First-principles data

| formula | symmetry | method | volume [Å³ per atom] | experimental value |
|---|---|---|---|---|
| F2NbO | C2 | DFT-r2SCAN | 13.4 | - |
| AlCu3Ga4 | P4/mmm | r2SCAN+rVV10 | 14.5 | - |
| Ba2Ca2OP2 | I4/mmm | r2SCAN+rVV10 | 25.4 | - |
| O5TeW | P2_1 | DFT-r2SCAN | 15.6 | - |
| bismuth monochloride | C2/m | PBE+D3 | 30.9 | - |
| BH4K2 | P3m1 | r2SCAN+rVV10 | 21.0 | - |
| NiSe6Br2 | P-1 | r2SCAN+rVV10 | 26.0 | - |
| HfGa2 | Imma | DFT-r2SCAN | 17.0 | HfGa2 (I41/amd): volume = 17.36 Å³/atom (diffraction) |
| LiPSe2 | Cc | DFT-HSE06 | 21.8 | - |
| TiO(SO4) | Cmcm | r2SCAN+D3 | 13.8 | TiO(SO4) (Pnma): volume = 12.95 Å³/atom (298 K, diffraction) |
| scandium trifluoride | Pnma | DFT-r2SCAN | 10.6 | ScF3 (Pm-3m): volume = 16.15 Å³/atom (300 K, diffraction) |
| BeAl2SnAs4 | I-4 | DFT-r2SCAN | 22.6 | - |
| CrCuF6 | P-1 | DFT-HSE06 | 12.8 | - |
| BeLaPt2Si | I4mm | DFT-r2SCAN | 17.5 | - |
| Bi2LaLuO6 | R3 | r2SCAN+D4 | 16.0 | - |
| RuTa2W | Fm-3m | DFT-r2SCAN | 16.2 | - |
| CaMg4Pd | Cmcm | DFT-r2SCAN | 23.6 | - |
| LaRbSe2 | R-3m | r2SCAN+rVV10 | 33.6 | volume = 33.60 Å³/atom (153 K, diffraction) |
| F6SnTl2 | Fm-3m | DFT-r2SCAN | 18.2 | - |
| RaTeCl6 | R-3m | r2SCAN+rVV10 | 28.9 | - |
| Be2NiPt | Fm-3m | DFT-r2SCAN | 10.1 | - |
| BeGeLa | P-6m2 | DFT-r2SCAN | 20.9 | - |
| BrCl4Rb | C2/m | r2SCAN+rVV10 | 30.4 | - |
| LiLuO2 | Pnma | DFT-r2SCAN | 11.8 | - |
| Ba3Nb6Si4O26 | P-62m | DFT-r2SCAN | 14.0 | volume = 14.19 Å³/atom (diffraction) |
| Ti3GeC2 | P63/mmc | DFT-r2SCAN | 12.3 | - |
| AuBBa2O3 | P-3m1 | r2SCAN+rVV10 | 20.5 | - |
| InLiNiTi | F-43m | DFT-r2SCAN | 14.3 | - |
| marcasite-type nickel diantimonide | - | DFT-r2SCAN | 21.1 | volume = 20.95 Å³/atom (diffraction) |
| AsCdSb7 | P3m1 | DFT-PBEsol | 27.7 | - |
| BaO5Sr2Ti | Immm | DFT-r2SCAN | 15.1 | - |
| PbSbF5 | Imm2 | r2SCAN+rVV10 | 16.0 | - |